First-principles data

Experimentally, ZrGeO4 (I41/a) has a bulk modulus of 238 GPa. Within PBE, zirconium germanate (ZrGeO₄) (Pmmm, no. 47) is found to have a bulk modulus of 188 GPa.

Within PBE, Mg6Zn2PN (P4/mmm) (on the lattice of Mg6Zn2BN) is found to have a bulk modulus of 81 GPa.

As measured, SrRuO3 (orthorhombic perovskite, Pnma) has a bulk modulus of 192 GPa (powder, 300 K, high-pressure XRD equation of state). Within MACE-MPA-0 (machine-learned potential), SRO (SrRuO₃) (C2/m, no. 12) is found to have a bulk modulus of 115 GPa.

Within MEAM (force field), MnFeNi2 (Imm2) is found to have a bulk modulus of 167 GPa.

Hg3S2Se (Imm2) was studied in PBEsol, where its bulk modulus equals 57 GPa.

Within SevenNet-0 (machine-learned potential), NiAl2 (Fm-3m) is found to have a bulk modulus of 127 GPa.

Within MACE-MPA-0 (machine-learned potential), NiRu₂Zn (P4/mmm, no. 123) is found to have a bulk modulus of 185 GPa.

Within SevenNet-0 (machine-learned potential), CsTlI3 (Pm-3m) is found to have a bulk modulus of 11 GPa.

Ce2ZrSe6 (P-3m1) was studied in SevenNet-0 (machine-learned potential) (remark: doubtful: it relaxed to a cell whose proportions differ from the given one's by over 8%), where its bulk modulus equals 57 GPa.

Within PET-OMat-S (machine-learned potential), AgCu₂Al (F4̄3m, no. 216) is found to have a bulk modulus of 116 GPa.

NbWSe4 (P-6m2) was studied in rVV10, where its bulk modulus equals 49 GPa.

NiCrO₃ (R3, no. 146) was studied in PET-OMat-S (machine-learned potential) (remark: doubtful), where its bulk modulus equals 180 GPa.